First-principles data

[r2SCAN] ScVB4, (11-20) film, thickness ≈ 8 Å, Y substituted for the outermost Sc: DOS near E_F (about ±0.2 eV) = 0.275 states/eV per atom
[LDA] Sn2OF2 (C2/m), neutral Sn vacancy (3-fold site), 30-atom cell, from the pure elements (remark: doubtful: it includes the strain energy of another functional's geometry): ΔE_f = 3.20 eV
[HSE06] NaIrPb2O6 (R3), In substituting for Pb (site 1 of 2), 1 in 6: DOS near E_F (about ±0.4 eV) = 0.350 states/eV per atom
[MACE-MPA-0 (machine-learned potential)] ScWCr4 (F-43m): formation energy from the elements = 0.06 eV atom⁻¹
[r2SCAN] SnZnO2 (Pm), neutral zinc self-interstitial (Zn_{i}), calculated in a cell of 32 atoms: displacement d_max of the most displaced host atom = 0.938 Å
[HSE06] Zn2GaPN4 (Pmn21): harmonic mean of the directional hole effective masses = 1.043 m₀, shear modulus (VRH average) = 109.2 GPa, VRH-averaged elastic modulus E = 276.6 GPa, Poisson's ratio from the Hill-averaged bulk and shear moduli = 0.266, v_L (polycrystal) = 7.816 km s⁻¹, transverse sound velocity v_t of the polycrystalline aggregate = 4.414 km s⁻¹
[vdW-DF-C09] ilmenite-type ZnSiO3: calculated largest eigenvalue gap in the neighborhood of the Fermi level = 4.041 eV, calculated HOMO-LUMO gap = 4.041 eV
[r2SCAN+rVV10] wurtz-stannite Cu2MnSiS4: largest single-site spin moment (m_max) = 4.301 μB; vs experimental value: ordered moment = 4.1 μB (for Mn, give or take 0.1, at 2 K, by neutron diffraction, on a powder)
[HISS] Al2NP (Pmc21): calculated band gap = 1.82 eV
[PBEsol] Hf2Nb3C2N3 (C2/m), (100) surface, 4.6 Å film: WF = 4.69 eV
[HSE06] ScMnAlS4 (Imma), neutral scandium-on-manganese antisite defect (Sc_{Mn}), calculated in a cell of 28 atoms (remark: doubtful: the moment doesn't fit the electron count, so bands are partly filled on this k-mesh): calculated largest eigenvalue gap in the neighborhood of the Fermi level = 0.801 eV, calculated HOMO-LUMO gap = 0.000 eV, cell spin magnetic moment = 4.75 μB, largest single-site spin moment (m_max) = 4.520 μB
[r2SCANh] CsNa2Ag3P2 (C2/m): calculated band gap = 1.27 eV
[RS-DDH] Cd3S2Te (Fdd2), substitutional selenium on the sulfur site (Se_{S}) (site 3 of 3), site fraction 1/8: calculated largest eigenvalue gap in the neighborhood of the Fermi level = 1.754 eV, calculated HOMO-LUMO gap = 1.754 eV
[LDA] L12 Fe3Pt (Pm-3m), substitutional germanium on the iron site (Ge_{Fe}), site fraction 1/24 (remark: doubtful: the cells may differ in a second way, such as a distortion that only some of them made, so their differences needn't come from the stated change): DOS near E_F (about ±0.4 eV) = 1.172 states/eV per atom, electron spin polarization in an energy window around E_F = -40.00 %, cell spin magnetic moment = 62.72 μB, largest single-site spin moment (m_max) = 2.599 μB
[r2SCAN] Ba2CuGe3 (Fmmm), neutral germanium vacancy (V_{Ge}) (site 1 of 2), calculated in a cell of 24 atoms: mean radial shift ⟨Δr⟩ of the defect's first neighbours (negative if inward) = 0.157 Å, displacement d_max of the most displaced host atom = 0.441 Å
[HSE06] MoTlOCl4, sheet: conduction band minimum below the vacuum level = 4.96 eV
[N12] CuGa2Te4 (I-42m), neutral gallium-on-tellurium antisite defect (Ga_{Te}), 35-atom supercell, elemental reference states (remark: doubtful: it includes the strain energy of another functional's geometry): ΔE_f = 0.94 eV
[HISS] La2Rh3Ge(10-10) slab (P63/mmc), t_film = 9.7 Å: calculated band gap = 0.00 eV
[MS-PBEl] AuAgSn4 (C2/m): DOS near E_F (about ±0.4 eV) = 0.423 states/eV per atom
[r2SCAN] SnSiGe2 (P3m1): DOS near E_F (about ±0.4 eV) = 0.158 states/eV per atom
[PBEsol] BaMgAsH (P3m1), substitutional selenium on the arsenic site (Se_{As}), site fraction 1/9 (remark: doubtful: it relaxed to a cell whose proportions differ from the given one's by over 8%): substitutional energy = -0.07 eV
[WC] Ti2PtAl3 (Imma): DOS near E_F (about ±0.4 eV) = 0.636 states/eV per atom
[PBEsol] SiBiTe3, substitutional lead on the bismuth site (Pb_{Bi}) in a sheet, site fraction 1/6 (remark: doubtful): WF = 5.16 eV
[HSE06] Zn2GaNO2(100) slab (Cmc21), t_film = 4.8 Å: calculated band gap = 3.01 eV
[Stillinger-Weber (force field)] HgZn4Te5(100) slab (I-4m2), t_film = 8.7 Å: surface energy γ = 0.65 J/m²
[PBEsol] Ba2FeNbO6 (Fm-3m), substitutional tin on the niobium site (Sn_{Nb}), site fraction 1/4 (remark: not the ground state; doubtful: the moment doesn't fit the electron count, so bands are partly filled on this k-mesh): cell spin magnetic moment = 18.81 μB, largest single-site spin moment (m_max) = 3.951 μB
[rVV10] Zr5P2Se4 (C2/m), neutral phosphorus-on-selenium antisite defect (P_{Se}) (6-fold site), calculated in a cell of 33 atoms: DOS near E_F (about ±0.4 eV) = 0.403 states/eV per atom
[r2SCAN] cubic BaSnO3, substitutional cerium on the barium site (Ce_{Ba}), site fraction 1/8 (remark: doubtful): substitutional energy = -0.17 eV
[PBEsol] PtGeSb (P21/c): a = 6.470 Å, unit-cell parameter b = 6.434 Å, c lattice constant = 6.524 Å, density ρ = 10.65 g cm⁻³, average distance from each atom to its closest neighbor = 2.545 Å, ∠(a, c) of the conventional cell = 116.6 deg
[HSE06] RuPdAs (F-43m): atomic volume = 15.5 Å³ per atom
[HLE17] ScZrN2(110) slab (P4/mmm), t_film = 6.8 Å: WF = 3.04 eV
[r2SCAN] TaW5Mo (Fmm2), substitutional vanadium on the tungsten site (site 1 of 5), doped with 10% vanadium: a = 3.162 Å, unit-cell parameter b = 4.500 Å, c lattice constant = 31.32 Å, average nearest-neighbor distance at the 8-coordinate dopant site = 2.715 Å, relative change in volume per atom = -1.209 %